Q: What does PET-OMat-S (machine-learned potential) give for CuPY in P-62m (remark: without LO-TO splitting)?
A: The highest-frequency Γ mode without LO–TO splitting is 326 cm⁻¹.

Q: What does HSE give for Cl4OOsTl in C2/m ((100)-plane biaxial strain: +3%)?
A: The DOS near EF (about ±0.2 eV) is 0.318 states/eV per atom.

Q: What does r²SCAN give for Ba2InSr in P4mm?
A: The average volume per atom is 50 Å³ per atom.

Q: What does DFT-LDA give for MgCd3ZnTe5 in R3m?
A: The conduction-band effective mass is 0.07 m₀.

Task: estimate the HSE result for Al2GaN3 in P3m1.
Answer: calculated lowest direct bandgap 4.344 eV
When Al2GaN3 (alloy, P63mc) is measured, the band gap is 4.87 eV (film, optical transmittance and reflectance).

Task: estimate the PET-OMAD-S+D3(BJ) (machine-learned potential) result for Be2Hg4Se5Te in Cm.
Answer: average volume per atom 24 Å³ per atom

Q: What does GGA-PBEsol give for FeLa3Sb in P4mm (remark: without LO-TO splitting)?
A: The highest-frequency Γ mode without LO–TO splitting is 132 cm⁻¹.

Task: estimate the r²SCAN+SOC result for Bi4GaIn5P2 in C2.
Answer: average volume per atom 33 Å³ per atom

Q: What does GGA-PBEsol give for HgSe4SiTl2 in I-42m?
A: The average volume per atom is 26 Å³ per atom.

Q: What does GGA-PBEsol give for AgAu2Cu3In3Y3 in Imm2?
A: The polycrystalline longitudinal sound velocity is 3.811 km s⁻¹, the aggregate shear-wave velocity VS is 1.755 km s⁻¹ and the Debye characteristic temperature from elastic data is 220.4 K.

Q: What does GGA-PBEsol give for Hf2N3Y in P-3m1?
A: The single-crystal elastic constant C33 is 437.3 GPa, the single-crystal elastic constant C44 is 188.8 GPa, the Poisson's ratio (Voigt–Reuss–Hill average) is 0.219, the polycrystalline longitudinal sound velocity is 6.492 km s⁻¹, the aggregate shear-wave velocity VS is 3.894 km s⁻¹ and the Debye characteristic temperature from elastic data is 557.2 K.

Q: What does GGA-PBEsol give for Pd7Sr in Fm-3m (remark: without LO-TO splitting)?
A: The highest-frequency Γ mode without LO–TO splitting is 229 cm⁻¹.